First-principles data

[GW (G0W0 from HSE06)] dilithium peroxide [P-62m, no. 189]: computed band gap = 6.64 eV [lab value: Li2O2 (P63/mmc): optical gap = 3.0 eV (powder, 295 K, UV/Vis diffuse reflectance)]
[HSE] CsKAu2 [Fm-3m, no. 225]: computed band gap = 0.37 eV
[GGA-PBE] Ba5I2O12 [R-3m], no spin: computed band gap = 2.39 eV
[HSE] NaNdS2 [R-3m] (remark: 4f levels left out): computed band gap = 2.94 eV
[HSE06+D3] Tl5Lu3Y2O10 [C2/m, no. 12]: computed band gap = 2.42 eV
[HSE] TlSiTe2 [Pbam, no. 55]: computed band gap = 0.89 eV
[r2SCAN+rVV10] KInBr2 [Pnma, no. 62]: computed band gap = 2.81 eV
[r²SCAN] GdWRu2 [Fm-3m]: computed band gap = 0.00 eV
[r2SCAN+U] CaCrRhO4 [Imma]: computed band gap = 1.76 eV
[GW (G0W0 from r2SCAN)] In2HfCl6 [Fm-3m, no. 225], start: r²SCAN: computed band gap = 5.46 eV
[HSE] lead metastannate [R3c, no. 161]: computed band gap = 2.80 eV [lab value: PbSnO3 (Fd-3m): band gap = 2.8 eV (powder, UV-vis diffuse reflectance)]
[r²SCAN] barium diuranate [I41/amd, no. 141]: computed band gap = 2.37 eV
[HSE] Sr3Ho4O9 [R32] (remark: 4f levels left out): computed band gap = 4.91 eV
[HSE] K4Ta3NbO12 [Im-3m]: computed band gap = 3.35 eV
[r2SCAN+D4] disilicon hexaiodide [R-3, no. 148]: computed band gap = 3.22 eV
[HSE] MnO2 [Pbcn]: computed band gap = 2.30 eV [lab value: MnO2 (phase not stated): band gap = 0.25 eV]
[PBE+U] FeRhO3 [R3c]: computed band gap = 1.11 eV
[r2SCAN+U+rVV10] SrCrO2 [P4/mmm, no. 123]: computed band gap = 1.00 eV
[DD-r2SCANH] lithium metaborate [P21, no. 4]: computed band gap = 9.73 eV [lab value: LiBO2 (P21/c): optical gap = 7.56 eV (vacuum-UV transmission cutoff)]
[r²SCAN] CsIn5S8 [C2/m, no. 12]: computed band gap = 1.90 eV
[r2SCAN+U] MnPdF4 [P21/c, no. 14]: computed band gap = 1.04 eV
[r²SCAN] rhombohedral lanthanum aluminum oxide [R-3c, no. 167]: computed band gap = 4.39 eV [lab value: band gap = 5.6 eV (perovskite)]
[HSE] Tl3BiSe4 [I-43m, no. 217]: computed band gap = 0.00 eV
[HSE] BaMg5Bi4 [P-3m1]: computed band gap = 0.58 eV
[r2SCAN+U] CrMoO4 [Cm, no. 8]: computed band gap = 0.66 eV
[HSE] Li2MgHfO4 [P2/m, no. 10]: computed band gap = 5.60 eV
[HSE] La2AgInSe3S2 [Cmc21, no. 36]: computed band gap = 0.99 eV
[GW (G0W0 from r2SCAN)] BaBe(BF4)F3 [P21], start: r²SCAN: computed band gap = 12.87 eV
[HSE] post-perovskite sodium trifluorozincate: computed band gap = 6.67 eV
[r²SCAN] RbSiF5 [Pna21, no. 33]: computed band gap = 8.28 eV
[HSE] KNa3WO5 [C2/m]: computed band gap = 5.37 eV
[r²SCAN] YPd2Ge [Pnma, no. 62]: computed band gap = 0.00 eV